When BeZn3SeTeS2 (Pmm2) is calculated with HSE06, the bulk elastic modulus is 66 GPa.

When TiAs (P-6m2) ((0001)-plane biaxial strain: -1%) is calculated with LDA, the frequency of the lowest Γ-point optical mode (negative values denote imaginary frequencies) is 264.3 1/cm.

We ran r2SCAN+D3(BJ) on Re3S5Se (P3m1) and found that its atomic volume is 18.5 Å3/atom.

When Lu2ZrInO (P4/mmm) is calculated with HSE06, the calculated VBM–CBM gap is 0.00 eV.

When Ti6IrPd (I4/mmm) is calculated with PBEsol, the atomic volume is 15.6 Å3/atom.

We ran LDA on TiGaSi (Cmcm) and found that its electronic density of states near the Fermi level (within about 0.2 eV) is 0.510 states/eV per atom.

When Ti2MnB2 (Cmmm) is calculated with r2SCAN, the electronic density of states near the Fermi level (within about 0.2 eV) is 0.398 states/eV per atom.

When FrK3Br4 (Cmmm) is calculated with r2SCAN+SOC, the E_f is -2.04 eV/atom.

We ran r2SCAN on Lu2Nb2S3O5 (P1) (remark: doubtful: the cell and its end members may not have kept one structure) and found that its mixing enthalpy with respect to C2/c LuNbO4 and C2/c LuNbS4 is 117.6 meV atom⁻¹.

When Ti3WAu2 (P4/mmm) is calculated with HSE06 (remark: doubtful), the maximum spin magnetic moment on a single atom is 0.984 Bohr magnetons.

When Sc3AlO (Cmmm) is calculated with LDA, the electronic density of states near the Fermi level (within about 0.2 eV) is 0.527 states/eV per atom.

We ran HSEsol on SnZrCl6 (R-3) (remark: without LO-TO splitting) and found that its highest phonon wavenumber at q = 0 (without LO–TO splitting) is 333 1/cm.

When V4TeSe (Imma) is calculated with optB88-vdW, the electronic density of states near the Fermi level (within about 0.4 eV) is 0.839 states/eV per atom.

We ran HISS on BaSrCa2P2O (I4mm) (+0.5% [001] uniaxial strain) and found that its atomic volume is 24.6 Å3/atom.

When CsNa2SbO4 (I-42m) is calculated with r2SCAN+D3(BJ) (remark: doubtful), the harmonic mean of the directional hole effective masses is 1.763 m₀.

We ran PBEsol on Zr3C2As (P63/mmc) and found that its atomic volume is 14.9 Å3/atom.

When L12 ScAl3 (Pm-3m) is calculated with TM, the atomic volume is 16.9 Å3/atom.

When Hf2TaC2 (R-3m) is calculated with PBEsol, the electronic density of states near the Fermi level (within about 0.2 eV) is 0.669 states/eV per atom, the c11 is 379.5 GPa, the c12 is 80.75 GPa, the c13 is 105.3 GPa, the c33 is 363.0 GPa and the c44 is 9.48 GPa.

When ZnGa4As4S (R3m) is calculated with PBEsol, the atomic volume is 22.0 Å3/atom.

We ran MACE-MPA-0 (machine-learned potential) on K3TaSeTe3 (R3m) (+2.4% [1-100] uniaxial strain) and found that its frequency of the lowest Γ-point optical mode (negative values denote imaginary frequencies) is 42.82 1/cm.

When Sr2AlNbO6 (I4/m) is calculated with HSE06, the calculated VBM–CBM gap is 4.57 eV.

We ran LAK on TaSi (Cmcm) and found that its calculated VBM–CBM gap is 0.00 eV.

We ran PBEsol on CsCl-type CsI (external pressure of 0.5 GPa) (remark: without LO-TO splitting) and found that its highest phonon wavenumber at q = 0 (without LO–TO splitting) is 65 1/cm. When CsI (Pm-3m) at ambient pressure is measured, the highest zone-centre phonon is 63.71 cm⁻¹ (measured phonon dispersion).

When SrY2Al9 (R-3m) is calculated with M06-SX, the electronic density of states near the Fermi level (within about 0.4 eV) is 0.327 states/eV per atom.